DFT results

| Crystal | Symmetry | observed | Theory | Remark | Longitudinal wave speed cL in a polycrystal [km s⁻¹] | Transverse sound velocity vt of the polycrystalline aggregate [km s⁻¹] | θD from the mean sound velocity [K] |
|---|---|---|---|---|---|---|---|
| BaCuSn | Imm2, no. 44 | - | GGA-PBEsol | - | 3.349 | 1.919 | 212.8 |
| B6NP5 | Pmm2 | - | GGA-PBEsol | - | 11.11 | 6.907 | 1033 |
| Zn2Hf2S5O | P1 | - | GGA-PBEsol | - | 4.251 | 2.371 | 295.1 |
| Pd7Co | Fm-3m, no. 225 | - | EAM (force field) | - | 4.887 | 2.214 | 305.9 |
| GaAl4PAs4 | Imm2, no. 44 | - | GGA-PBEsol | - | 5.853 | 3.312 | 389.7 |
| TiNbAl4 | F-43m, no. 216 | - | MACE-MPA-0 (machine-learned potential) | - | 8.161 | 4.631 | 607.0 |
| Ti2Ni2Pd | C2/m, no. 12 | - | r²SCAN | doubtful: it relaxed to a cell whose proportions differ from the given one's by over 8% | 5.278 | 2.261 | 319.4 |
| Y2NiZn | Fm-3m, no. 225 | - | PET-OMat-S (machine-learned potential) | - | 4.245 | 2.103 | 255.1 |
| LaYNi8Ge2 | Immm, no. 71 | - | GGA-PBEsol | - | 5.392 | 2.796 | 387.7 |
| CaCo3ZnAl | P2/m, no. 10 | - | GGA-PBEsol | - | 5.679 | 3.180 | 431.4 |
| Pt6AuBi | Fm-3m | - | PET-OMat-S (machine-learned potential) | - | 3.342 | 1.121 | 147.8 |
| Ta2NbW3C4 | Pm | - | GGA-PBEsol | - | 5.976 | 3.211 | 466.8 |
| Al2Ga2SbAs3 | Pmm2, no. 25 | - | GGA-PBEsol | - | 4.986 | 2.842 | 325.1 |
| SrY2O4 (strontium yttrate) | Fd-3m, no. 227 | SrY2O4 (Pnma): longitudinal speed of sound = 6.175 km/s (polycrystal, 99% dense, ultrasonic pulse-echo), transverse speed of sound = 3.479 km/s (polycrystal, 99% dense, ultrasonic pulse-echo), Debye temperature = 471 K (ceramic, from elastic constants, 98.8% dense, sound velocity) | PET-MAD-S 1.6+D3(BJ) (machine-learned potential) | - | 5.983 | 2.958 | 387.3 |
| Ga3AlSb2PN | Pm | - | GGA-PBEsol | - | 4.785 | 2.637 | 319.2 |
| ZnCdGeSiAs4 | I-4, no. 82 | - | GGA-PBEsol | - | 4.562 | 2.457 | 286.8 |
| ZrRuFeGe | F-43m, no. 216 | - | GGA-PBEsol | - | 6.033 | 3.180 | 437.9 |
| MoW2Rh5 | Amm2, no. 38 | - | GGA-PBEsol | - | 6.067 | 3.364 | 461.7 |
| BaAgZnAl2 | Imm2, no. 44 | - | GGA-PBEsol | - | 3.960 | 2.008 | 237.5 |
| Rb2PdH6 | Fm-3m | - | PET-OMAD-S (machine-learned potential) | - | 2.778 | 1.537 | 199.3 |
| Hf2MnN | Cmcm, no. 63 | - | GGA-PBEsol | - | 4.578 | 2.698 | 364.4 |
| Zn6TaV3O16 | Cm, no. 8 | - | GGA-PBEsol | - | 5.712 | 2.829 | 421.4 |
| Ca2TiGeO6 | Fm-3m | - | rigid-ion Morse (force field) | - | 8.789 | 5.034 | 750.0 |
| Sr2Sn | Fm-3m, no. 225 | - | PET-MAD-S 1.6 (machine-learned potential) | - | 3.397 | 2.011 | 189.1 |